AlCl3 in C2/m, +1.5% biaxial strain in the (001) plane, other dimensions held / r2SCAN+D3(BJ) / calculated minimum direct band gap 5.907 eV
ScInGaAlO6 in R3, -1.5% biaxial strain in the (0001) plane / DFT (PBEsol) / calculated minimum direct band gap 3.186 eV
3R-MoSe₂ / HSE06@PBE / calculated minimum direct band gap 2.100 eV; vs measured: MoSe2 (P63/mmc): smallest direct gap = 1.42 eV (bulk)
orthorhombic AgCuO in Cmme, at p = 2.5 GPa / hybrid DFT (HSE06) (remark: doubtful: the step to a band edge, which was taken from another method's bands, may not hold here) / calculated minimum direct band gap 1.466 eV
CdZn4Te5 in I-4m2 / hybrid DFT (HSE06) / calculated minimum direct band gap 1.800 eV
andalusite (Al₂SiO₅), under uniaxial strain of +4.5% in the [001] direction, other dimensions fixed / HSE06@PBE / calculated minimum direct band gap 6.406 eV; vs measured: unstrained Al2SiO5 (andalusite, Pnnm): band gap = 9.2 eV (300 K, normal-incidence specular reflectance)
tetragonal ordered BaZr₀.₅Hf₀.₅O₃ in P4/mmm / RPBE / calculated minimum direct band gap 3.308 eV
monoclinic ordered SnS₁.₇₅Se₀.₂₅ in Pm, under uniaxial strain of -3% in the [100] direction / HSE06@PBE / calculated minimum direct band gap 1.374 eV
TiO2 in Fm-3m, on the lattice of HfO2 / AM05 / calculated minimum direct band gap 1.538 eV; vs measured: unstrained TiO2 (anatase, I41/amd): smallest direct gap = 3.98 eV (experiment quoted from earlier work)
trigonal InScF₆ in P3̄m1, in the YScF₆ lattice / DFT (PBE) / calculated minimum direct band gap 3.581 eV
orthorhombic TlNbO₃ in Pbcm / DFT (LDA) / calculated minimum direct band gap 2.871 eV
Ruddlesden-Popper Sr2SnO4 in I4/mmm / DFT (PBEsol) / calculated minimum direct band gap 3.187 eV; vs measured: Sr2SnO4 (Cmce): optical gap = 4.6 eV (roughly, at an unstated temperature, by optical absorption)
In4GaP4As in Cm, +2% biaxial strain in the (001) plane, other dimensions held / HSE06@PBE (remark: doubtful: the k-mesh, or the interpolation on it, may be too coarse) / calculated minimum direct band gap 0.968 eV
HfSSe in P3m1 / hybrid DFT (HSE06) / calculated minimum direct band gap 2.468 eV
monoclinic ordered MoTe₀.₇₅S₁.₂₅ in Cm / DFT (PBE) / calculated minimum direct band gap 0.918 eV
rhombohedral ordered PbS₀.₆Se₀.₄ in R3̄m, under biaxial strain of +4.5% in the (0001) plane / RPBE / calculated minimum direct band gap 0.686 eV
tetragonal Ga₂AlSb₃ in I4̄m2 / PW91 (remark: doubtful: the gap is so narrow that the bands may be crossed or inverted) / calculated minimum direct band gap 0.136 eV
γ-InSe in R3m, +1.5% uniaxial strain along [11-20] / PBE+D3(BJ) / calculated minimum direct band gap 0.203 eV; vs measured: unstrained InSe (rhombohedral, R3m): smallest direct gap = 1.35 eV
wurtzite AlSb / GW (G0W0 from PBE) / calculated minimum direct band gap 1.667 eV; vs measured: AlSb (zincblende, F-43m): smallest direct gap = 2.22 eV
rhombohedral Mn₂SnTiO₆ in R3 / hybrid DFT (HSE06) / calculated minimum direct band gap 2.915 eV / largest atomic spin magnetic moment 4.572 μ_B
TaVSe5 in Pm, +1% biaxial strain in the (001) plane / HSE03 / calculated minimum direct band gap 0.800 eV
2H delafossite CuGaO₂ / GW (G0W0 from PBE) / calculated minimum direct band gap 2.930 eV; vs measured: CuGaO2 (Pna21): band gap = 1.47 eV (powder, diffuse reflectance absorption edge)
cubic Ca₆BiSbN₂ in Fm3̄m / DFT (r2SCAN) / calculated minimum direct band gap 0.741 eV
tetragonal ordered Sc₀.₅In₀.₅N in P4/mmm / GW (G0W0 from PBE) / calculated minimum direct band gap 1.130 eV
monoclinic Y₂Sc₂AlN₅ in Cm, under uniaxial strain of -3.6% in the [100] direction / DFT (PBE) / calculated minimum direct band gap 0.980 eV
Mg2Br3I in P3m1, -1.5% uniaxial strain along [11-20] / DFT (LDA) / calculated minimum direct band gap 2.652 eV
monoclinic ordered Sn₀.₅Si₀.₅Se₂ in C2, under biaxial strain of -0.5% in the (001) plane / AM05 / calculated minimum direct band gap 0.943 eV
InGa3Al2N6 in P-4m2, +3% biaxial strain in the (001) plane / HSE06@PBE / calculated minimum direct band gap 2.426 eV
SnGeO2 in Pmn21 / rev-vdW-DF2 / calculated minimum direct band gap 2.139 eV
cubic perovskite ScLaO₃, in the ScInO₃ lattice / DFT (PBE) / calculated minimum direct band gap 2.859 eV; vs measured: unstrained ScLaO3 (Pnma): band gap = 6.0 eV (onset of optical conductivity)
tetragonal PbZrS₃ in P4mm / SCAN / calculated minimum direct band gap 2.047 eV
orthorhombic CuAlSiO₄ in I2₁2₁2₁, at p = 3 GPa / hybrid DFT (HSE06) / calculated minimum direct band gap 2.968 eV